First-principles data

beta1-AlCu3 | PET-OMat-S (machine-learned potential) (remark: without LO-TO splitting) | highest-frequency Γ mode without LO–TO splitting 285 cm-1
AsRbSn (P63mc) | LDA (remark: without LO-TO splitting) | highest-frequency Γ mode without LO–TO splitting 219 cm-1
rock-salt BrK (Fm-3m), under an applied pressure of 6 GPa | GGA-PBE (remark: without LO-TO splitting) | highest-frequency Γ mode without LO–TO splitting 169 cm-1; vs measured: BrK (Fm-3m): highest zone-centre phonon = 115 cm⁻¹ (film, far-infrared transmission)
cadmoindite (CdIn2S4) | GGA-PBEsol (remark: without LO-TO splitting) | highest-frequency Γ mode without LO–TO splitting 351 cm-1; vs measured: highest zone-centre phonon = 366 cm⁻¹ (spinel, single crystal, Raman, A1g mode)
L11 CuPt (R-3m), +3% biaxial strain in (0001), no Poisson relaxation | r²SCAN (remark: without LO-TO splitting) | highest-frequency Γ mode without LO–TO splitting 217 cm-1
NbP (I41md) | GGA-PBE (remark: without LO-TO splitting) | highest-frequency Γ mode without LO–TO splitting 383 cm-1; vs measured: highest zone-centre phonon = 391 cm⁻¹ (single crystal, Raman at room temperature)
CaF2-type CoSi2, ε = +1.5% along [001], all other strain components zero | r²SCAN (remark: without LO-TO splitting) | highest-frequency Γ mode without LO–TO splitting 338 cm-1
potarite (HgPd) | GGA-PBEsol (remark: without LO-TO splitting) | highest-frequency Γ mode without LO–TO splitting 167 cm-1